{"compound": "CdZn2O3", "space_group": "#36", "system": "Li(Zn) defect", "method": "derived from HSE06, and from the study of a defect (r²SCAN+rVV10, against HSE06's band edges, with one trapped carrier's self-interaction removed)", "distance from the dopant's acceptor transition level to the nearer of the VBM and CBM [eV]": 0.19}
{"compound": "BaZnO2", "space_group": "#152", "method": "PBEsol", "formation energy from the elements [eV atom⁻¹]": -2.1}
{"compound": "Lu8Al7SbO24", "space_group": "#2", "method": "r2SCAN", "density ρ [g cm⁻³]": 8.30, "energy above the convex hull of competing phases [meV per atom]": 115, "atomisation energy per atom [eV atom⁻¹]": 6.65}
{"compound": "Lu2Ge2O7", "space_group": "#62", "method": "r2SCAN", "density ρ [g cm⁻³]": 7.08, "energy above the convex hull of competing phases [meV per atom]": 61, "atomisation energy per atom [eV atom⁻¹]": 6.07}
{"compound": "PrSmAl2O6", "space_group": "R32", "method": "r2SCAN", "density ρ [g cm⁻³]": 6.93, "energy above the convex hull of competing phases [meV per atom]": 5}
{"compound": "NaB9As2P8", "space_group": "C222", "method": "PBEsol", "cell volume per atom [Å3/atom]": 13}
{"compound": "MoTeSe", "space_group": "P21/c", "method": "rev-vdW-DF2", "cell volume per atom [Å3/atom]": 24}
{"compound": "Li2Pt2In", "space_group": "#166", "method": "r²SCAN+rVV10", "cell volume per atom [Å3/atom]": 15}
{"compound": "NaNbN2", "space_group": "#13", "method": "HSE06", "calculated smallest direct gap [eV]": 2.67, "calculated band gap with SOC [eV]": 2.24}
{"compound": "Rh2TlAl(001) slab", "space_group": "#123", "method": "r2SCAN", "surface energy σ [J/m²]": 0.9}
{"compound": "Ir3Pt2Bi2Sb4", "space_group": "#164", "method": "r²SCAN+D4", "cell volume per atom [Å3/atom]": 22}
{"compound": "Sr2Si5N8", "space_group": "#62", "method": "HSE06", "calculated smallest direct gap [eV]": 4.60, "measured": "Sr2Si5N8 (Pmn21): optical gap = 4.68 eV (at an unstated temperature, by diffuse reflection, on a powder)"}